## NbZnCu4 (space group F-43m)
hybrid DFT (HSE06) results
formation enthalpy: 0.15 eV atom⁻¹

## InGa2N2As (space group Imm2)
hybrid DFT (HSE06) results
V/N: 15.9 Å³/atom

## CsMgBeI5 (space group P1)
DFT (LDA) results
computed E_g^dir: 3.513 eV

## CsLi2RhCl6 (space group R-3)
DFT (r2SCAN) results
formation enthalpy: -1.66 eV atom⁻¹

## LiIn3As2Te2 (space group P-4m2)
DFT (r2SCAN) results
hole effective mass (harmonic mean over directions): 0.214 m_0

## IrCo3Si4 (space group R3)
r2SCAN+rVV10 results
remark: doubtful: it includes the strain energy of another functional's geometry
formation enthalpy: -0.53 eV atom⁻¹

## Ta2WTi (space group F-43m)
PET-OMAD-S (machine-learned potential) results
polycrystalline longitudinal elastic wave velocity v_l: 3.808 km s⁻¹
transverse acoustic velocity v_T in polycrystalline form: 1.368 km s⁻¹
θ_D from elastic constants: 181.2 K

## TiAg3 (space group P6_3/mmc), +1% equibiaxial strain in (0001)
DFT-PBEsol results
V/N: 16.9 Å³/atom

## SbSO (space group I4/mmm)
DFT (LDA) results
remark: without LO-TO splitting
highest phonon wavenumber at q = 0 (without LO–TO splitting): 508 1/cm

## Be2SrAs2 (space group P-3m1)
GLLB-SC results
hole effective mass (harmonic mean over directions): 0.258 m_0

## AlAgSeS (space group P3m1)
r2SCAN+SOC results
electron effective mass m*: 0.17 m_0

## TaAl4 (space group R-3m)
DFT (r2SCAN) results
c-axis resistivity–mean free path product: 21.85 10⁻¹⁶ Ω m²

## CaLa2Te3 (space group P-3m1), +3.6% shear strain between [0001] and [1-100]
DFT (r2SCAN) results
remark: without LO-TO splitting
highest phonon wavenumber at q = 0 (without LO–TO splitting): 185 1/cm

## Al5P2As2Sb (space group R3m), at 3 GPa
DFT (r2SCAN) results
relative change in volume ΔV/V_0: -3.630 %

## Sr2CoZnO2Se2 (space group P3m1), -1.5% uniaxial strain along [11-20]
CHGNet 0.3.0+D3(BJ) (machine-learned potential) results
remark: not the ground state
V/N: 20.0 Å³/atom

## CuCNS (space group P63mc), +1.8% shear strain between [0001] and [1-100]
DFT-PBEsol results
remark: without LO-TO splitting
highest phonon wavenumber at q = 0 (without LO–TO splitting): 2167 1/cm
lab value: unstrained CuCNS (3-layer polytype, R3m): highest zone-centre phonon 2173 cm⁻¹ (powder, Raman)

## ordered K0.5Rb1.5BrClF2 (space group Amm2)
WC results
remark: doubtful: it includes the strain energy of another functional's geometry
formation enthalpy: -1.86 eV atom⁻¹

## LiAgB2O4 (space group I-4)
vdW-DF3-opt1 results
computed E_g^dir: 3.421 eV

## Ga2Al2PBi3 (space group P3m1)
hybrid DFT (HSE06) results
computed E_gap: 0.00 eV

## Hf3ZrCN3 (space group Pmmm)
DFT (r2SCAN) results
lattice constant a: 3.232 Å
b: 4.566 Å
unit-cell parameter c: 6.471 Å
density: 11.84 g cm⁻³
average nearest-neighbor distance: 2.275 Å

## CaCdZn2Se4 (space group Pmm2)
DFT (LDA) results
remark: doubtful: it includes the strain energy of another functional's geometry
formation enthalpy: -0.85 eV atom⁻¹

## SrBi2HfO6 (space group R3), under 4 GPa
hybrid DFT (HSE06) results
computed E_gap: 4.13 eV

## Ga2Al5As5P2 (space group R3m)
PET-OMat-S (machine-learned potential) results
remark: without LO-TO splitting
highest phonon wavenumber at q = 0 (without LO–TO splitting): 429 1/cm

## PtNi4 (space group I4/m), ε = -4.5% along [110], all other strain components zero
SevenNet-0 (machine-learned potential) results
remark: without LO-TO splitting
highest phonon wavenumber at q = 0 (without LO–TO splitting): 270 1/cm

## Pb2AlNbO6 (space group P4/mmm)
r2SCAN+rVV10 results
remark: doubtful
electron effective mass m*: 0.42 m_0

## CaCdOS (space group P63mc)
MACE-MPA-0+D3(BJ) (machine-learned potential) results
formation enthalpy: -1.87 eV atom⁻¹

## TaW2Ru (space group F-43m)
DFT-PBEsol results
C44: 126.8 GPa
Drude ħω_p (rms average over x, y and z): 5.338 eV
ρ × λ (directional average): 8.784 10⁻¹⁶ Ω m²
Poisson's ratio (Hill): 0.315
polycrystalline longitudinal elastic wave velocity v_l: 5.158 km s⁻¹
transverse acoustic velocity v_T in polycrystalline form: 2.679 km s⁻¹

## BaCaAs2 (space group P-6m2)
DFT (r2SCAN) results
computed E_gap: 0.22 eV

## LiCuGa2Se4 (space group I-42m), +1% [100] uniaxial strain
DSH results
computed E_g^dir: 2.114 eV

## PbCdSnTe3 (space group P3m1)
DFT-PBEsol results
computed E_gap: 0.00 eV

## α-Mg2C3, -2.4% equibiaxial strain in (001)
DFT (LDA) results
computed E_g^dir: 2.914 eV

## ordered Ba1.5Sr0.5MgS3 (space group Cm)
HISS results
computed E_g^dir: 3.699 eV